orthorhombic Tl4As3Bi (Amm2) | r2SCAN meta-GGA (remark: without LO-TO splitting) | top zone-centre optical mode: 174 cm⁻¹
orthorhombic MgPtO3 (Cmcm) | DFT (PBEsol) (remark: without LO-TO splitting) | top zone-centre optical mode: 700 cm⁻¹
tetragonal BaScSiF (P4/nmm), under biaxial strain of +0.75% in the (100) plane | r2SCAN meta-GGA | minimum optical phonon frequency ω_min at the Γ point (imaginary modes negative): 59.01 cm⁻¹
tetragonal Cu2GaAlO4 (I-4) | r2SCAN meta-GGA | atomic volume: 11 Å^3/atom
zinc blende ZnSe | r²SCAN+D3(BJ) | atomic volume: 22 Å^3/atom; vs measured: volume = 22.55 Å³/atom (diffraction)
V3InC2 (P63/mmc) | r2SCAN meta-GGA | intrinsic resistivity at 300 K: 30 μΩ·cm
trigonal SbSeI (P3m1) | rev-vdW-DF2 | atomic volume: 33 Å^3/atom; vs measured: SbSeI (Pnma): volume = 31.15 Å³/atom (diffraction)
tetragonal MoZn2Al (P4/mmm), +1.5% shear, axes [100] and [001] | r2SCAN meta-GGA | mean nearest-neighbour (NN) spacing: 2.661 angstrom | min. Zn–1NN distance: 2.661 angstrom | maximum first-shell bond length around zinc: 2.772 angstrom
monoclinic Hg2Cd3 (C2/m) | MACE-MPA-0 (machine-learned potential) (remark: doubtful: it relaxed to a cell whose proportions differ from the given one's by over 8%) | G_VRH: 4.00 GPa | Hill-averaged Young's modulus: 11.51 GPa | Hill-averaged Poisson ratio: 0.439 | longitudinal wave speed c_L in a polycrystal: 1.893 km/s | polycrystalline transverse sound velocity: 0.625 km/s | θ_D^el: 73.46 K
orthorhombic CaPtGe (Imm2), under 1.5 GPa pressure | r2SCAN meta-GGA | maximum first-shell bond length around platinum: 2.552 angstrom | volumetric change: -1.550 %
triclinic BaCuO4 (P-1) | r2SCAN meta-GGA | E_form: -1.3 eV atom⁻¹
AgHg2InSe2S2 (Fmm2) | BEEF-vdW | Γ-point frequency of the computational cell's topmost phonon branch: 264.2 cm⁻¹
hexagonal AuCrO2 (P6_3/mmc) | HSE06 hybrid DFT (remark: not the ground state) | net magnetization: 0.8 μ_B/atom
monoclinic AlNH2 (Cm) | rev-vdW-DF2 | d_avg (Al site to first-shell neighbours): 1.618 angstrom
trigonal BaLaSi2Ge2 (P-3m1), using the BaLaAl2Ge2 cell parameters | r²SCAN+D3(BJ) | calculated band gap: 0.0 eV
tetragonal Ga2AlP2As (I-4m2), under biaxial strain of -1.5% in the (001) plane | r²SCAN-L | calculated band gap: 1.6 eV
rhombohedral Ga2Al3PSb4 (R3m), +1.5% shear, axes [0001] and [11-20] | MACE-MPA-0 (machine-learned potential) | minimum optical phonon frequency ω_min at the Γ point (imaginary modes negative): 35.07 cm⁻¹
rhombohedral BaZrP2 (R-3m) | DFT (PBEsol) | incompressibility: 77 GPa
orthorhombic K3RbCl4 (Cmmm) | r²SCAN+D4 | minimum optical phonon frequency ω_min at the Γ point (imaginary modes negative): 51.64 cm⁻¹ | direction-averaged optical dielectric constant: 2.259 | isotropically averaged refractive index n(λ → ∞): 1.503
Gd5AsSb4 (I4/mmm), on the lattice of Y5AsSb4 | PBEsol+U | density of states N(E) averaged over approximately E_F ± 0.2 eV: 0.153 states/eV per atom | DOS spin polarization near E_F: 9.81 % | highest spin magnetic moment among all atomic sites: 7.067 μB
monoclinic SrZrP2O8 (C2/m) | HSE06+BSE | binding energy E_b of the lowest-energy direct exciton: 1.187 eV | energy of the lowest optically active exciton: 4.895 eV | BSE refractive index at 589 nm: 1.793
monoclinic MgVI4 (P2/m) | r²SCAN+D3(BJ) | unit cell dimension a: 6.814 angstrom | lattice parameter b: 4.118 angstrom | lattice parameter c: 7.112 angstrom | mass density: 4.851 g/cc | mean nearest-neighbour (NN) spacing: 2.864 angstrom | average bond length from I to its 3 closest atoms: 2.882 angstrom
orthorhombic Sr2SnO4 (Cmce), under 5 GPa pressure | rigid-ion Morse (force field) (remark: doubtful) | atomic volume: 14 Å^3/atom
trigonal Ca2Ga2S5 (P-3m1) | PET-OMAD-S+D3(BJ) (machine-learned potential) | incompressibility: 49 GPa